First-principles data

We ran HSE06 hybrid DFT on bismuth replacing cadmium (Bi_Cd) in stannite SnCdCu₂S₄ (space group I-42m) (1 in 4) (remark: doubtful: it includes the strain energy of another functional's geometry) and found that its energy of substitution is 2.89 eV.
When aluminum replacing iron (Al_Fe) in coulsonite (V₂FeO₄) (1 in 4) is calculated with v2-sregTM, the density of states N(E) averaged over approximately EF ± 0.4 eV is 0.606 states/eV per atom, the spin polarization P close to the Fermi level is 96.66 %, the net spin magnetic moment per cell is 5 Bohr magnetons and the largest local magnetic moment (spin contribution) is 3.395 Bohr magnetons.
When a monoclinic V₃CaO₈(110) slab (space group C2/m) (4.7 Å film) is calculated with r2SCAN meta-GGA, the largest local magnetic moment (spin contribution) is 0.824 Bohr magnetons.
When a thin (100)-oriented layer of InPd₂Ti₂ (about 11 Å thick (on the ordered crystal's own axes), with Pt for the outermost Pd) is calculated with r2SCAN meta-GGA (remark: doubtful: the cells may be in different spin or electronic states, so their differences needn't come from the stated change), the magnetic moment is 0.26 Bohr magnetons per atom.
We ran HSE06 hybrid DFT on SnPb3F12 (space group P4/mmm) and found that its theoretical bandgap is 3.37 eV.
When a neutral vanadium interstitial in orthorhombic VCsSe₃ (space group C222₁) (40-atom cell, from the pure elements) is calculated with SevenNet-l3i5 (machine-learned potential), the formation enthalpy is -1.23 eV.
We ran DFT (PBEsol) on a neutral niobium-on-gallium antisite defect (Nb_Ga) in rhombohedral GaNb₂C (space group R-3m) (28-atom cell, from the pure elements) and found that its formation enthalpy is 0.18 eV.
We ran r2SCAN meta-GGA on a tetragonal Bi₂Mg₄N(100) slab (space group I4/mmm) (10.9 Å film) and found that its surface energy σ is 0.67 J/m2.
When a trigonal Al₄GaFe₇(10-10) slab (space group P-3m1) (3.5 Å film) is calculated with PBEsol+DMFT, the maximum long-time d-shell magnetic moment in the paramagnetic phase is 2.045 Bohr magnetons and the largest equal-time local magnetic moment of any d shell is 2.460 Bohr magnetons.
We ran r2SCAN+D3(BJ)-ATM on sodium replacing calcium (Na_Ca) (site 3 of 3) in CaSiO₃-walstromite (1 in 6) and found that its energy of substitution is 5.40 eV.
We ran HSE06 hybrid DFT on a neutral silver vacancy (V_Ag) in tetragonal Ag₄Pd₅ (space group I4/mmm) (27-atom cell, Ag-rich) (remark: doubtful: it includes the strain energy of another functional's geometry) and found that its formation enthalpy is 1.40 eV.
We ran DFT (PBEsol) on indium replacing niobium (In_Nb) in double perovskite NbAlSr₂O₆ (1 in 4) (remark: doubtful) and found that its energy of substitution is 8.79 eV.
When Sc6Ge2PTe3 (space group C2/m) is calculated with DFT (PBEsol), the density of states N(E) averaged over approximately EF ± 0.4 eV is 0.286 states/eV per atom, the VRH shear modulus G is 48.20 GPa, the modulus of elasticity (Hill average) is 119.9 GPa, the Poisson's ratio (Voigt–Reuss–Hill average) is 0.244, the longitudinal acoustic velocity (polycrystalline average) is 5.222 km s⁻¹ and the polycrystalline transverse sound velocity is 3.039 km s⁻¹.
We ran DFT (PBEsol) on tin replacing vanadium (Sn_V) (7-fold site) in tetragonal V₅S₄ (space group I4/m) (1 in 15) and found that its energy of substitution is 4.99 eV.
When monoclinic ordered InP₀.₄As₀.₆ (space group Cm) is calculated with HSE06 hybrid DFT, the theoretical maximum bandgap in the neighbourhood of the Fermi energy is 0.730 eV and the theoretical energy separation between the highest filled and lowest empty states is 0.730 eV. As measured, InP0.4As0.6 (alloy, F-43m) has a band gap of 0.79 eV (film, 77 K, photoluminescence).
We ran DFT (PBEsol) on monoclinic VTi₂C₂ (space group C2/m) and found that its V/N is 11.2 Å3/atom.